{"compound": "TiTaAl4", "space_group": "No. 38", "method": "optB88-vdW", "density of states within about 0.2 eV of the Fermi level [states/eV per atom]": 0.397}
{"compound": "Ba2ZrSnO6", "space_group": "No. 123", "system": "neutral O vacancy defect (Vac_O) (next to 2 Sn), 30-atom cell, from the pure elements", "method": "r²SCAN", "formation energy [eV]": 4.98}
{"compound": "tetragonal Ba-122(101) slab", "space_group": "No. 139", "system": "7.6 Å film", "method": "PBE", "remark": "doubtful", "surface energy [J/m²]": 1.07}
{"compound": "GaAlPSb", "space_group": "R3m", "system": "(11-20) surface, 4.1 Å film", "method": "PBE", "electron affinity [eV]": 3.71}
{"compound": "GaAl3P4", "space_group": "Cc", "system": "C substituting for P (site 2 of 4), 12.5% C", "method": "r²SCAN", "lattice constant a [Å]": 13.07, "lattice constant b [Å]": 7.575, "lattice constant c [Å]": 6.573, "mean distance from the doped site to its 4 nearest neighbours [Å]": 2.017, "change in volume per atom [%]": -6.045}
{"compound": "baddeleyite-type titania(001) slab", "system": "5.0 Å film", "experimental value": "TiO2 (P42/mnm): ionisation energy 7.36 eV (single crystal, (001) face, photoelectron spectroscopy)", "method": "LDA", "ionization potential [eV]": 7.74}
{"compound": "chalcopyrite CuAlSe2", "space_group": "I-42d", "system": "(110) surface, 7.9 Å film", "method": "PBE", "ionization potential [eV]": 5.07}
{"compound": "scandium aluminate", "space_group": "No. 155", "system": "substitutional Zn impurity at the Al site (Zn_Al), 1 in 8", "method": "PBEsol+U", "net spin moment of the cell [μB]": 0.991, "largest spin moment on one atom [μB]": 0.099}